First-principles data

With LDA, we obtain for TiWRuC (P-6m2) an average DOS within approximately ±0.2 eV of the Fermi level of 0.527 states/eV per atom.
With optB88-vdW, we obtain for NbTaSi2C4 (P3m1) an average DOS within approximately ±0.2 eV of the Fermi level of 0.397 states/eV per atom.
With MS-PBEl, we obtain for Rb2WOCl5 (I4mm) (+1.5% uniaxial strain along [001]) an average DOS within approximately ±0.2 eV of the Fermi level of 0.450 states/eV per atom.
Calculations on MnIrCoPb (F-43m) (at 12 GPa) with LAK yield an average DOS within approximately ±0.2 eV of the Fermi level of 0.328 states/eV per atom, an average v_F of 6.431 10⁵ m/s, a spin polarisation near the Fermi level of 24.09 % and a largest atomic spin magnetic moment of 3.785 μB.
With r2SCAN, we obtain for MoCo (Pmma) an average DOS within approximately ±0.2 eV of the Fermi level of 0.864 states/eV per atom and an average v_F of 4.049 10⁵ m/s.
With WC, we obtain for CsIn5Bi2 (P3m1) (remark: doubtful) an average DOS within approximately ±0.2 eV of the Fermi level of 0.557 states/eV per atom.
Calculations on Ca3AlN3 (P4/mmm) (+2% uniaxial strain along [001]) with SG4 yield an average DOS within approximately ±0.2 eV of the Fermi level of 0.400 states/eV per atom, a strain energy of 2.251 meV per atom and a stress along the uniaxial loading direction (positive for tension) of 2.257 GPa.
With r2SCAN, we obtain for full-Heusler ScCo2Sn (+1.5% biaxial strain in the (001) plane) an average DOS within approximately ±0.2 eV of the Fermi level of 0.515 states/eV per atom, an average v_F of 3.735 10⁵ m/s, a spin polarisation near the Fermi level of 4.24 %, a largest atomic spin magnetic moment of 0.928 μB, a strain energy of 5.124 meV per atom and a mean in-plane stress (negative in compression) of 3.574 GPa. In the lab, unstrained ScCo2Sn (Fm-3m) shows an ordered moment of 0.55 μB (for Co, magnetization at 5 K).
Calculations on Ti2N (Cmcm) with HSE06 yield an average DOS within approximately ±0.2 eV of the Fermi level of 0.322 states/eV per atom.
With PBEsol, we obtain for half-Heusler ErPtBi (+2% biaxial strain in the (001) plane) (remark: doubtful) an average DOS within approximately ±0.2 eV of the Fermi level of 2.791 states/eV per atom and a strain energy of 9.083 meV per atom.
With LAK, we obtain for Y4CSeS2 (P2/m) an average DOS within approximately ±0.2 eV of the Fermi level of 0.273 states/eV per atom.
Calculations on RuB (P-6m2) (+1.2% biaxial strain in the (11-20) plane) with LAK yield an average DOS within approximately ±0.2 eV of the Fermi level of 0.276 states/eV per atom, an average v_F of 6.702 10⁵ m/s, a strain energy of 5.981 meV per atom and a mean in-plane stress (negative in compression) of 7.690 GPa.